Computed values

- CoNiSi$_{4}$ (No. 12), under biaxial strain of +2% in the (001) plane: DFT-LDA volume 12.7 Å^3/atom
- tetragonal perovskite BaTiO$_{3}$, at 8 GPa: DFT (PBEsol) lattice parameter along the a axis 3.922 angstrom, unit-cell parameter c 3.937 angstrom, D$_{calc}$ 6.392 g/cc, nearest-neighbor distance averaged over all atoms 2.093 angstrom, distance from titanium to the closest atom in its first coordination shell 1.892 angstrom, longest Ti–X distance (X = first-shell neighbor) 2.045 angstrom; vs observed: BaTiO3 (P4mm) at ambient pressure: a = 4.01 Å, density 6012 kg/m³
- ordered W$_{0.5}$Mo$_{0.5}$O$_{3}$, ultrathin sheet: HSE06@PBE calculated direct gap E$_{g}$,dir 4.058 eV
- Ta$_{3}$NiSi$_{4}$ (No. 6), under biaxial strain of -1.5% in the (001) plane: PET-OMAD-S (machine-learned potential) volume 14.2 Å^3/atom
- Mg$_{5}$Zn$_{2}$O$_{7}$ (No. 166): SevenNet-l3i5 (machine-learned potential) lowest optical-branch frequency at the BZ center (negative for an imaginary mode) 71.42 1/cm
- hcp Cd (No. 194): CHGNet 0.3.0 (machine-learned potential) bulk modulus 39 GPa; vs observed: bulk modulus 46.7 GPa (300 K)
- Ru2PtCuAl2 (P4/mmm): SevenNet-0 (machine-learned potential) Hill shear modulus 42.51 GPa, VRH Young's modulus 117.8 GPa, elastic stiffness constant C$_{11}$ 193.0 GPa, elastic stiffness constant C$_{12}$ 161.7 GPa, elastic stiffness constant C$_{13}$ 157.8 GPa, elastic stiffness constant C$_{33}$ 210.3 GPa
- Be$_{3}$CdS$_{2}$Te$_{2}$ (No. 160): MACE-MPA-0 (machine-learned potential) elastic stiffness constant C$_{44}$ 24.30 GPa
- MgCdZnO$_{3}$ (No. 4), (001)-plane biaxial strain: +3%, cell clamped out of plane: DFT (PBEsol) (remark: doubtful: it relaxed to a cell whose proportions differ from the given one's by over 8%) calculated direct gap E$_{g}$,dir 0.868 eV
- K$_{2}$PtH$_{6}$ (No. 225): MACE-MPA-0 (machine-learned potential) volume 15.0 Å^3/atom
- Ga4Al4As7Sb (Pm), -2% uniaxial strain along [001]: DFT (PBEsol) volume 23.2 Å^3/atom
- Y$_{2}$MnVO$_{6}$ (No. 14): r2SCAN meta-GGA magnetic moment per atom 0.60 μB/atom
- ordered SnS$_{1.25}$Se$_{0.75}$, ultrathin sheet, uniaxially strained in-plane by +1%, normal to a shortest lattice vector, remaining dimensions unchanged: PET-OMAD-S (machine-learned potential) strain energy 0.813 meV atom⁻¹, σ$_{2D}$ (uniaxial, tensile positive) 0.641 N/m
- ScTaCl$_{8}$ (No. 3): GLLB-SC calculated bandgap energy 3.82 eV
- ordered In$_{0.5}$Ga$_{0.5}$S$_{0.5}$Se$_{0.5}$, ultrathin sheet: DFT (PBEsol) calculated bandgap energy 1.30 eV
- Sn3Ge5 (Pm), at 2 GPa: vdW-DF-cx volume 27.2 Å^3/atom
- TiMo (No. 166), at 6 GPa: DFT (PBEsol) calculated bandgap energy 0.00 eV
- Ti2InN (P63/mmc), +3% uniaxial strain along [0001], other dimensions held: r2SCAN meta-GGA density of states N(E) averaged over approximately E$_{F}$ ± 0.2 eV 0.508 states/eV per atom, strain energy 9.716 meV atom⁻¹, uniaxial tensile stress (negative in compression) 7.181 GPa
- Sc2Ge2Se5 (P-3m1): GW (G₀W₀@PBE) calculated bandgap energy 1.09 eV
- rock-salt InAs (No. 225), under biaxial strain of +1.6% in the (111) plane: DFT (PBEsol) volume 22.9 Å^3/atom; vs observed: unstrained InAs (F-43m): volume 27.79 Å³/atom (diffraction)
- TaS$_{2}$ (No. 166): PBE+D3(BJ) D$_{calc}$ 7.129 g/cc, nearest-neighbor distance averaged over all atoms 2.466 angstrom, lattice parameter along the a axis 3.329 angstrom, unit-cell parameter c 17.85 angstrom, min. NN distance for Ta 2.466 angstrom; vs observed: TaS2 (hexagonal): density 6.86 g/cm³ (298 K)
- WV$_{7}$N$_{8}$ (No. 164): RPBE density of states N(E) averaged over approximately E$_{F}$ ± 0.4 eV 0.417 states/eV per atom
- CaSO$_{4}$ (No. 216), +1% uniaxial deformation along [001]: PBE+D3(BJ) (remark: doubtful: differences from other cells or methods may come from unequal k-meshes, smearings or other settings) lowest optical-branch frequency at the BZ center (negative for an imaginary mode) -48.41 1/cm
- WSe$_{2}$, ultrathin sheet, biaxial in-plane strain ε = +2%: DFT (PBE) EA 3.82 eV
- vacancy-ordered double perovskite cesium hexachloroplatinate(IV), -0.75% equibiaxial strain in (001): CHGNet 0.3.0 (machine-learned potential) volume 31.5 Å^3/atom; vs observed: unstrained Cs2PtCl6 (Fm-3m): volume 29.35 Å³/atom (diffraction)
- InTe (No. 225): LDA (VWN) density of states N(E) averaged over approximately E$_{F}$ ± 0.2 eV 0.496 states/eV per atom, mean magnitude of the group velocity on the Fermi surface 9.431 10⁵ m/s
- AlSb (F-43m): DFT-LDA static dielectric constant ε$_{0}$ 13.1; vs observed: static permittivity 11 (zincblende)
- ordered In$_{0.25}$Ga$_{0.5}$Al$_{0.25}$As (No. 6), +0.8% uniaxial deformation along [010]: PET-MAD-S 1.6 (machine-learned potential) strain energy 0.491 meV atom⁻¹, uniaxial tensile stress (negative in compression) 0.775 GPa
- PdNi$_{2}$ (No. 15), under biaxial strain of +0.8% in the (010) plane: PW91 calculated bandgap energy 0.00 eV
- Li$_{3}$TaNb$_{2}$O$_{9}$ (No. 65): DFT (PBEsol) electron band mass 0.40 m0
- Au5Cu3Sn8 (P2/m), +2% uniaxial strain along [001]: DFT (PBEsol) volume 21.1 Å^3/atom
- Al4PAs3 (P-43m), +2% uniaxial strain along [001]: DFT (PBEsol) (remark: doubtful) static dielectric constant ε$_{0}$ 11.4